DFT results

formula; symmetry; system; method; remark; result; expt.
WMo2SnTe8; -; ultrathin sheet, +1.5% in-plane uniaxial strain perpendicular to the shortest lattice vector; PBE+D3(BJ); doubtful; work function 4.6 eV; -
Mn2Ni2Ir2O9; P-3c1; -; PBE+U; -; magnetic moment 0.7 μB per atom; -
perovskite mercury titanate; R-3c, rhombohedral; uniaxial [1-100] strain of +2%, laterally clamped; GGA-PBEsol; -; electron effective mass 0.42 electron masses; -
Ge3Si3N8; Pm; +0.8% biaxial strain in the (010) plane; DFT-LDA; -; electron effective mass 0.43 electron masses; -
tetragonal SrLaFe2O6; P4/mmm, tetragonal; +1% [001] uniaxial strain; GGA-PBEsol; -; magnetic moment 0.6 μB per atom; -
Mg2SiO4; Fd-3m; -; GGA-PBEsol; -; "lattice constant a 8.077 Å; density 3.547 g/cm³; mean distance to the nearest neighbour 1.785 Å; shortest distance from Mg to its first shell of neighbours 2.064 Å; longest distance from Mg to its first shell of neighbours 2.064 Å"; a = 8.065 Å (γ, spinel type (ringwoodite), single crystal), density 3.56 g/cm³ (ringwoodite)
rhombohedral Pb2Si3C4Ge; R3m, rhombohedral; in the Sn2Si3C4Ge lattice; rev-vdW-DF2; -; density of states within about 0.2 eV of the Fermi level 0.200 states/eV per atom; -
monoclinic Pb6SeTe5; P2/m, monoclinic; -; GGA-PBEsol; -; volume 33 Å³ per atom; -
cubic ordered Si0.375Ge0.625; P-43m, cubic; -; SCAN; -; theoretical smallest direct gap 0.702 eV; -
Bi2O3; Fd-3m; -; mBJ; -; theoretical band gap 3.8 eV; Bi2O3 (α): band gap 2.85 eV (indirect)
half-Heusler yttrium platinum bismuthide; -; -; GGA-PBE; -; formation energy -1.0 eV per atom; -
HfSSe; -; ultrathin sheet; r²SCAN; doubtful; electron affinity 5.0 eV; -
tetragonal Sr4As2O; I4/mmm, tetragonal; +3% [110] uniaxial strain; GGA-PBEsol; without LO-TO splitting; highest zone-center phonon 337 cm⁻¹; -
tetragonal barium titanate; -; uniaxial [001] strain of +2.4%, laterally clamped; GGA-PBE; without LO-TO splitting; highest zone-center phonon 606 cm⁻¹; unstrained BaTiO3 (tetragonal perovskite, P4mm): highest zone-centre phonon 520 cm⁻¹ (powder, 300 K, Raman spectroscopy)
rhombohedral Ga2NP; R3m, rhombohedral; pressure: 6 GPa; BLYP; -; volume 16 Å³ per atom; -
trigonal ordered In0.5Sc0.5N; P3m1, trigonal; -; DFT-LDA; -; lowest optical phonon at the zone centre (negative if imaginary) 122.7 cm⁻¹; -